| crystal | space group | system | functional | result | experimental value |
|---|---|---|---|---|---|
| Hf2TiWO8 | Pmmm | +0.8% uniaxial strain along [100] | GGA-PBEsol | longest center-to-vertex distance in the O coordination polyhedron 2.086 Å; strain averaged over the two transverse directions -0.260 % | - |
| AgLi7O4 | R-3m | - | PBE0@PBE | computed direct gap Eg,dir 4.837 eV | - |
| ordered Zr0.5Ti0.5O2 | Cmmm | - | HSE | computed E_gap 3.60 eV | Zr0.5Ti0.5O2 (alloy, Pbcn): band gap = 3.65 eV (diffuse reflectance at room temperature) |
| cubic perovskite SrNbO3 | Pm-3m | - | PET-OMAD-S (machine-learned potential) | atomic volume 13.0 A^3/atom | SrNbO3 (Pnma): volume = 13.07 Å³/atom (diffraction) |
| Mg3ZnO4 | Pm-3m | at 5 GPa | GW (G0W0 from PBE) | computed direct gap Eg,dir 5.830 eV | - |
| TlScF4 | P4/mmm | +2% strain applied along the [001] axis | GGA-PBEsol | lowest optical-branch frequency at the BZ center (negative for an imaginary mode) -65.69 cm⁻¹; relative permittivity εr (electronic contribution, averaged over directions) 2.754; long-wavelength refractive index n∞ averaged over polarisation directions 1.659; ne − no -0.026 | - |
| HfTa3C4 | Pm-3m | - | RPBE | formation energy per atom -0.75 eV atom⁻¹ | - |
| Fe2PtMn9 | P4/mmm | - | MACE-MPA-0 (machine-learned potential) | lowest optical-branch frequency at the BZ center (negative for an imaginary mode) 89.78 cm⁻¹ | - |